Computed values

With r2SCAN, we obtain for InB2PAs2 [P3m1] (lattice parameters set to GaB2PAs2 values) a mean distance to the nearest neighbour of 2.044 Å and a mean distance from the In site to its 4 nearest neighbours of 2.393 Å. Calculations on GeSiCSn [Pmm2] with RPBE yield a density of states within about 0.2 eV of the Fermi level of 0.399 states/eV per atom and a mean Fermi velocity of 7.005 10⁵ m/s. With PBE+D4, we obtain for AuBiSSe [R3m] a calculated band gap of 0.00 eV. Calculations on HfZrTi2O8 [Pm] with MACE-MPA-0 (machine-learned potential) yield a formation energy of -3.36 eV/atom. With PBEsol, we obtain for a sheet of FeBr2 a spin polarisation near the Fermi level of -100 % and a largest spin moment on one atom of 3.499 μB. With PBE, we obtain for Li2CuClBr2 [P3m1] (remark: doubtful) a hole mass (harmonic mean over directions) of 2.105 m_e. With PBE, we obtain for NdCo8As2 [C2/m] a formation energy of -0.18 eV/atom. Calculations on fluorite-type silica with non-SCC DFTB (tight binding) yield a volume of 7.5 Å³/atom. When SiO2 (P3221) is measured, the volume is 12.58 Å³/atom (298 K, diffraction). Calculations on 4H-silicon (biaxial ε∥ = +3%, (11-20) plane) with CHGNet 0.3.0 (machine-learned potential) yield a volume of 21.1 Å³/atom. In experiments on unstrained Si (Fd-3m), the volume is 20.02 Å³/atom (298 K, diffraction). Calculations on InGaAl2O6 [Cm] (biaxial ε∥ = +0.75%, (010) plane) with PBEsol yield a longest distance from Al to its first shell of neighbours of 2.045 Å and a strain normal to the (010) plane of -0.441 %. With HSE06, we obtain for ScGaO3 [R3c] (-3% uniaxial strain parallel to [0001]) a calculated band gap of 5.73 eV. With r2SCAN+rVV10, we obtain for HNiO2 [C2/m] a magnetic moment of 0.00 μB/atom.